Within r²SCAN, the (10-12) surface of TlFeMo2O8 [P-3m1, no. 164] (remark: perhaps lowered by a distortion) is found to have an E_surf of 0.26 J/m². Within r2SCAN+rVV10, Aurivillius-phase BaBi2Nb2O9 is found to have a computed band gap Eg of 1.92 eV. As measured, BaBi2Nb2O9 (I4/mmm) has a band gap of 3.2 eV (powder, UV-visible absorption). Y4Zr3O12 [P-1, no. 2] was studied in Boltzmann equation in the hybrid HSE06, where its off-diagonal fraction κOD/κL at room temperature from phonon Boltzmann transport at the HSE06 level equals 25.95 %, its lattice thermal conductivity anisotropy κ_max/κ_min at room temperature (HSE06) equals 1.29, its lowest principal lattice thermal conductivity κ_lat at room temperature with the HSE06 hybrid functional equals 2.72 W m-1 K-1, its mean phonon Γ/ω (HSE06, 300 K) equals 2.9 % and its average κL at room temperature (HSE06, BTE) equals 3.07 W m-1 K-1. BeTe [F-43m] was studied in perturbation theory (r2SCAN), where its ε∞ (AMSET input) equals 6.9. Within r²SCAN, K2Ni12As7 [P-6] is found to have a total magnetic moment per atom of 0.00 μB/atom. Within r2SCAN+rVV10, Ca2V2O7 [P-1, no. 2] is found to have a r2SCAN phonon thermal conductivity in the a direction at room temperature from Boltzmann transport theory of 2.58 W m-1 K-1, a r2SCAN lattice thermal conductivity κL in the b direction at room temperature from the phonon Boltzmann equation of 2.11 W m-1 K-1, a r2SCAN BTE lattice thermal conductivity along c at room temperature of 2.06 W m-1 K-1, a MFP below which phonons contribute 50% of κ_lat at room temperature (r²SCAN, BTE) of 6.8 nm, a lattice contribution to the thermal conductivity at room temperature (directional average, single isotope per element, r2SCAN + BTE) of 2.33 W m-1 K-1 and a four-phonon contribution to the total scattering rate of heat-carrying phonons at room temperature (BTE, r2SCAN) of 14.4 %. ScTe5 [P-1, no. 2] was studied in r²SCAN, where its computed Eg (direct) equals 0.75 eV. Within Boltzmann equation in r2SCAN+rVV10, zincblende Ge0.5Si0.5 is found to have an off-diagonal fraction κOD/κL at room temperature (BTE, r2SCAN) of 0.23 %, a lattice thermal conductivity anisotropy ratio κ_max/κ_min at room temperature (BTE, r2SCAN) of 1.00, a κ_lat along the lowest-conductivity axis (T = 300 K, BTE, r²SCAN) of 136.73 W m-1 K-1, a r2SCAN BTE mode-averaged phonon linewidth normalized by frequency at room temperature of 0.16 % and an average lattice thermal conductivity at room temperature (r2SCAN+rVV10) of 136.7 W m-1 K-1. Within r²SCAN, Ba2ZnSi3 [Fmmm, no. 69] is found to have an energy width of the hyperbolic regime of 0.00 eV, a C* value in CIELAB colour space of 5, a CIELAB lightness of 67, a CIE a* of -5, a b* value of -2 and a minimum principal-axis plasma energy ħω_p,min of 1.60 eV. Li5Sr2Al5 [Pmmm] was studied in r2SCAN+rVV10, where its K0 equals 37 GPa. Within r²SCAN, NaGd4S5 [Immm, no. 71] is found to have a K0 of 79 GPa. The (112) surface of antiferrodistortive SrTiO3 was studied in r2SCAN+U, where its E_surf equals 1.32 J/m².